DFT results

B1 CdSe
functional: WC
remark: doubtful
density of states within about 0.4 eV of the Fermi energy: 0.195 states/eV per atom

argutite (GeO₂)
functional: SevenNet-0 (machine-learned potential)
V/N: 9.7 Å3/atom
lab value: volume 9.22 Å³/atom (diffraction)

tetragonal ordered Ba₀.₅Sr₀.₅Mo₀.₅W₀.₅O₃ [P4/mmm, tetragonal], 2 + 2 superlattice
functional: PET-OMat-S (machine-learned potential)
bulk elastic modulus: 146 GPa

ZnCNi3 [Pm-3m]
functional: DFT-PBE
remark: doubtful
density of states within about 0.4 eV of the Fermi energy: 0.662 states/eV per atom

HfTiSi2 [Pmc21], 1 + 1 superlattice
functional: DFT-PBEsol
density of states within about 0.4 eV of the Fermi energy: 0.352 states/eV per atom

orthorhombic Ag1 Al1 S1 Se1 [I2₁2₁2₁, orthorhombic], 1 + 1 superlattice
functional: DFT-PBEsol
CBM effective mass: 0.17 m_e

tetragonal ordered SnS₀.₅Se₀.₅ [P4/mmm, tetragonal]
functional: DFT-PBE
V/N: 26.4 Å3/atom

monoclinic S2 Se2 Sn1 Zr1 [Pm, monoclinic], 1 + 1 superlattice
functional: PBE+D3(BJ)
density of states within about 0.4 eV of the Fermi energy: 0.181 states/eV per atom

Y3SiGeF [Pmm2], 1 + 1 superlattice
functional: PET-MAD-S 1.6 (machine-learned potential)
remark: doubtful: it relaxed to a cell whose proportions differ from the given one's by over 8%
V/N: 23.8 Å3/atom

CdMg3Se4 [Cm]
functional: TPSS
formation energy per atom: -1.16 eV atom⁻¹

hexagonal Cu3 Mn3 Sn2 [P6̄m2, hexagonal], 1 + 1 superlattice
functional: MACE-MPA-0 (machine-learned potential)
formation energy per atom: 0.07 eV atom⁻¹

In1 Te1, ultrathin sheet
functional: PBE+D3(BJ)
calculated band gap: 1.61 eV

trigonal ordered Na₀.₅Li₀.₅Ti₂O₃ [P3̄m1, trigonal], 1 + 1 superlattice
functional: DFT-PBE
remark: doubtful: the average over energy may be far from the value at the Fermi level itself, and can even change the other way
density of states within about 0.4 eV of the Fermi energy: 0.345 states/eV per atom

Al3Ga3P2As4 [P-4m2], 1 + 1 superlattice
functional: GW (G₀W₀@PBEsol)
calculated band gap: 1.81 eV

monoclinic As2 Ba1 Ni2 [C2/m, monoclinic]
functional: DFT-PBE
formation energy per atom: -0.66 eV atom⁻¹

ScInGaN3 [Imm2]
functional: PET-MAD-S 1.6+D3(BJ) (machine-learned potential)
formation energy per atom: -0.81 eV atom⁻¹

cubic BaTiO₃
functional: DFT-r2SCAN
remark: doubtful
hole effective mass mh* harmonically averaged over directions: 1.189 m_e

orthorhombic ordered In₀.₅Al₀.₅Sb₀.₂₅As₀.₅P₀.₂₅ [Pmm2, orthorhombic], 1 + 1 superlattice
functional: DFT-PBE
bulk elastic modulus: 56 GPa

monoclinic ordered Mo₀.₅W₀.₅O₃ [P2₁/m, monoclinic], 2 + 2 superlattice
functional: PET-OMAD-S (machine-learned potential)
G_VRH: 81.00 GPa
isotropic Young's modulus in the Voigt–Reuss–Hill (VRH) scheme: 204.2 GPa
Poisson's ratio from the Hill-averaged bulk and shear moduli: 0.261
speed of sound (longitudinal, polycrystalline): 6.686 km s⁻¹
polycrystalline shear wave velocity: 3.805 km s⁻¹
elastic Debye temperature θD: 523.2 K

HfZrW2C2 [P3m1], 1 + 1 superlattice
functional: PET-MAD-S 1.6 (machine-learned potential)
bulk elastic modulus: 222 GPa

hexagonal Mo1 S2 Se2 Ta1 [P6̄m2, hexagonal], 2 + 2 superlattice
functional: rev-vdW-DF2
V/N: 19.9 Å3/atom

tetragonal ordered Cs₀.₅Rb₀.₅Br [P4/mmm, tetragonal], 3 + 3 superlattice
functional: DFT-r2SCAN
V/N: 37.8 Å3/atom

monoclinic ordered Mg₀.₅Cd₀.₂₅Zn₀.₂₅Se₀.₅S₀.₅ [C2/m, monoclinic], 2 + 2 superlattice
functional: DFT-PBEsol
formation energy per atom: -0.90 eV atom⁻¹

VGeSi [F222]
functional: DFT-PBE
density of states within about 0.4 eV of the Fermi energy: 0.560 states/eV per atom